Calculations on C2Cl4N3P in Cmcm (ε_[001] = -2%, uniaxial) with r²SCAN+rVV10 yield a volume of 18.6 Å³ per atom.

With GGA-PBEsol, we obtain for Zr5In2Pb in I4/mmm a volume of 21.7 Å³ per atom.

Calculations on LaCo12B6 in R-3m with HSE (remark: doubtful) yield a volume of 10.6 Å³ per atom.

Calculations on MoO3 in Cmcm with rVV10 yield a volume of 12.8 Å³ per atom. As measured, MoO3 (Pnma) has a volume of 12.68 Å³/atom (293 K, diffraction).